We ran r²SCAN on C4Ta2UW (space group #194) and found that its volume per atom is 12 Å3/atom.
We ran r2SCAN+U on F3LiMn (space group #160) and found that its volume per atom is 11 Å3/atom.
We ran HSE06+D3 on AsHg3IO4 (space group #11) and found that its volume per atom is 22 Å3/atom.
We ran r²SCAN on B2BaF2O3 (space group #4) and found that its volume per atom is 11 Å3/atom.
When Ba2GdNiO6 (space group #225) is calculated with r2SCAN+U, the volume per atom is 14 Å3/atom.
We ran r²SCAN on Be3SiV2 (space group #63) and found that its volume per atom is 10 Å3/atom.
When Fe2HfN2 (space group #164) is calculated with r²SCAN, the volume per atom is 11 Å3/atom.
Measurements on O4PY (I41/amd) find a volume of 11.90 Å³/atom (diffraction). We ran r²SCAN on hexagonal O4PY and found that its volume per atom is 14 Å3/atom.